Computed values

1. Mo$_9$Ge$_7$ [I-42m, no. 121], spin-restricted: DFT-r2SCAN density 9.46 g/cm³, cohesive energy 4.86 eV/atom, states at Fermi level 0.648 per eV per atom
2. half-Heusler LiInSn: r2SCAN+rVV10 energy of formation -0.30 eV/atom
3. TiMn$_2$Rh [Cmcm, no. 63]: DFT-r2SCAN net moment 0.00 μB/atom
4. Y$_3$CuAs$_2$O$_2$ [Pnma, no. 62]: r2SCAN+rVV10 volume 18.4 Å³/atom
5. Hf$_3$PtC$_2$ [C2/m, no. 12]: DFT-r2SCAN energy of formation -1.05 eV/atom
6. Cu2MnTiO6 [P1]: r2SCAN+U energy of formation -1.79 eV/atom
7. V2Mn3 [C2/m], double counting: fixed, bands: pbesol, kelvin: 600: PBEsol+DMFT at 600 K with a fixed double counting, paramagnetic paramagnet's gap by DMFT 0.0 eV, mass enhancement by DMFT 2.63, electronic heat capacity coefficient γ by DMFT, per formula unit 52.3 mJ/(mol K²), paramagnet's largest lasting local moment along one axis by DMFT 1.49 μB, largest instantaneous local moment along one axis by DMFT 2.56 μB
8. Sr$_3$PtTe$_4$ [C2/m, no. 12]: r2SCAN+rVV10 volume 33.8 Å³/atom
9. InGaTiO5 [P-1]: r2SCAN+U volume 11.1 Å³/atom
10. Sr$_7$Cu$_4$Tc$_6$O$_{21}$ [Fmmm, no. 69]: r2SCAN+U energy of formation -2.16 eV/atom
11. Bi2Mn2O7 [Fd-3m]: r2SCAN+U energy of formation -1.60 eV/atom
12. Fe$_2$Co$_3$Sb [P-3m1, no. 164]: DFT-r2SCAN volume 12.8 Å³/atom
13. YAl$_3$S$_6$ [I4$_1$/amd, no. 141]: r2SCAN+rVV10 net moment 0.00 μB/atom
14. AgTaO$_3$ [R-3c, no. 167]: DFT-r2SCAN volume 12.1 Å³/atom; vs measured: AgTaO3 (R3c): volume = 12.10 Å³/atom (diffraction)
15. SrMnWO$_6$ [P-31c, no. 163]: r2SCAN+U (remark: the magnetic order is undecided) largest atomic moment 2.63 μB, magnetisation 0.00 T, lead of parallel spins over the best other order 0.0 meV per magnetic atom
16. Fe$_4$In$_2$O$_9$ [R-3c, no. 167]: r2SCAN+U, by a search for non-collinear orders net moment with spins free to turn 3.27 μB per formula unit
17. CaIn2O2 [P21/c]: DFT-r2SCAN net moment 0.00 μB/atom
18. CaZn$_2$O$_3$ [Cc, no. 9]: DFT-r2SCAN energy of formation -2.11 eV/atom
19. Fe$_3$TcO$_8$ [C2, no. 5]: DFT-r2SCAN largest atomic moment 3.62 μB, magnetisation 0.00 T, lead of parallel spins over the best other order -123 meV per magnetic atom
20. YMo$_2$N$_3$ [P-31m, no. 162]: DFT-r2SCAN density 7.32 g/cm³, energy above competing phases 35 meV/atom, cohesive energy 5.98 eV/atom, states at Fermi level 0.15 per eV per atom
21. MnMo$_2$O$_4$ [Fd-3m, no. 227]: r2SCAN+U energy of formation -1.98 eV/atom
22. BaSr$_2$Ti$_2$VN$_6$ [P2$_1$/m, no. 11]: DFT-PBEsol shear modulus 45 GPa, Young's modulus 121 GPa
23. Mo(NH3)4O(OH)·2H2O [Cm]: r2SCAN+rVV10 volume 7.9 Å³/atom
24. BaGa$_2$GeTe$_5$ [P-1, no. 2]: r2SCAN+rVV10 density 5.29 g/cm³, energy above competing phases 31 meV/atom, cohesive energy 3.47 eV/atom, states at Fermi level 0.02 per eV per atom